Computed values

Task: estimate the PBE+D3(BJ) result for a two-dimensional structure of Janus SnSSe (P3m1) (4 layers).
Answer: cleaving energy 0.37 J m⁻²

Q: What does MACE-MPA-0 (machine-learned potential) give for In2Ga4ScAlO12 (P1)?
A: The cell volume per atom is 11.9 Å³ per atom.

Q: What does HSE give for In<sub>2</sub>Sn<sub>2</sub>O<sub>6</sub>IBr (Fmmm) (remark: doubtful: the step to a band edge, which was taken from another method's bands, may not hold here)?
A: The theoretical band-gap energy is 0.21 eV.

Q: What does DFT-LDA give for the Mg<sub>3</sub>Ru<sub>2</sub> (001) surface (P4<sub>1</sub>32) (3.5 Å film)?
A: The N(E) within ~0.2 eV of E<sub>F</sub> is 0.998 states/eV per atom.

Task: estimate the MACE-MPA-0 (machine-learned potential) result for LaErO<sub>3</sub> (P3m1).
Answer: lowest Γ-point phonon frequency excluding acoustic modes (imaginary reported as negative) 89.00 1/cm

Task: estimate the PBE+D3(BJ) result for As at the S position (As<sub>S</sub>) in In<sub>2</sub>SeS (R3m) (1 in 7).
Answer: substitution energy E<sub>sub</sub> 1.65 eV

Task: estimate the GGA-PBE result for the neutral N vacancy (V<sub>N</sub>) (next to 2 In and 4 Sc) in YSc<sub>3</sub>InN<sub>5</sub> (Cm) (30-atom cell, from the pure elements) (remark: doubtful: it includes the strain energy of another functional's geometry).
Answer: defect formation energy 2.08 eV

Task: estimate the GGA-PBEsol result for ordered Mg0.5Zn0.5Sn0.5Ge0.5O3 (R3).
Answer: harmonic mean of the directional hole effective masses 2.352 m₀ and mixing energy relative to MgZnGe<sub>2</sub>O<sub>6</sub> and MgZnSn<sub>2</sub>O<sub>6</sub> in the R3 structure 8.247 meV atom⁻¹

Q: What does HSE give for the CuPt-ordered In<sub>2</sub>AsSb (11-20) surface (9.1 Å film)?
A: The E<sub>vac</sub> − E<sub>VBM</sub> is 5.09 eV.

Q: What does PBE+D3(BJ) give for a nanosheet of monoclinic WNbTe4 (Cm, no. 8) (layer number N = 1)?
A: The cleaving energy is 0.67 J m⁻².

Q: What does GGA-PBE give for S at the Se position (S<sub>Se</sub>) (site 3 of 4) in HfSn<sub>3</sub>Se<sub>8</sub> (P2/m) (1 in 16)?
A: The N(E) within ~0.4 eV of E<sub>F</sub> is 0.140 states/eV per atom.

Q: What does DFT-LDA give for In6P3BiSb2 (Cm)?
A: The N(E) within ~0.4 eV of E<sub>F</sub> is 0.099 states/eV per atom.

Task: estimate the r²SCAN result for Ni<sub>2</sub>GeSi (P2<sub>1</sub>).
Answer: N(E) within ~0.2 eV of E<sub>F</sub> 0.336 states/eV per atom

Task: estimate the GGA-PBEsol result for a (001) film of IrO2 (about 10 Å thick, with Sn for the outermost Ir).
Answer: work function φ 4.76 eV

Q: What does SevenNet-0 (machine-learned potential) give for the Cd<sub>5</sub>S<sub>2</sub>Se<sub>2</sub>Te (100) surface (I-4m2) (8.6 Å film)?
A: The specific surface energy is 0.25 J m⁻².

Task: estimate the PBEsol0 result for ZrSnS<sub>3</sub>Se (P3m1).
Answer: theoretical largest E<sub>g</sub> near the Fermi energy 2.098 eV and theoretical gap between the highest occupied and lowest unoccupied levels 2.098 eV

Q: What does GGA-PBE give for the CdZn<sub>3</sub>O<sub>4</sub> (010) surface (Cm) (5.0 Å film) (remark: doubtful: it includes the strain energy of another functional's geometry)?
A: The specific surface energy is 0.98 J m⁻².

Task: estimate the DFT-LDA result for the (11-20) surface of BeCdHgSe3 (P3m1) (6.1 Å film).
Answer: electron affinity (EA) 4.49 eV

Q: What does GGA-PBEsol give for GeScInSe4 (I-4m2)?
A: The cell volume per atom is 23.5 Å³ per atom.

Task: estimate the MACE-MPA-0 (machine-learned potential) result for the (100) surface of rammelsbergite (NiAs<sub>2</sub>) (11.7 Å film).
Answer: specific surface energy 1.17 J m⁻²

Task: estimate the GGA-PBEsol result for the Co<sub>2</sub>NiSi<sub>6</sub> (100) surface (I4/mmm) (3.8 Å film).
Answer: work function φ 4.75 eV

Q: What does GGA-PBE give for CdZn<sub>3</sub>Se<sub>2</sub>Te<sub>2</sub> (Cmm2)?
A: The harmonic mean of the directional hole effective masses is 0.170 m₀, the shear modulus (VRH average) is 20.82 GPa and the Young's modulus (Voigt–Reuss–Hill average) is 54.29 GPa.

Task: estimate the GGA-PBE result for F substituting for O (next to 2 Co and 4 Li) in LiCoO2 (P4/mmm) (12.5% F).
Answer: lattice parameter a 2.929 Å, cell length c 3.915 Å, mean distance between the dopant and its 6 nearest neighbours 2.076 Å and lattice volume change on a per-atom basis 2.391 %

Experimentally, bulk GeO2 (rutile, P42/mnm) has a band gap of 4.6 eV (single crystal, spectroscopic ellipsometry).
Task: estimate the HSE06@PBE result for the rutile GeO<sub>2</sub> (101) surface (P4<sub>2</sub>/mnm) (7.3 Å film).
Answer: theoretical band-gap energy 3.54 eV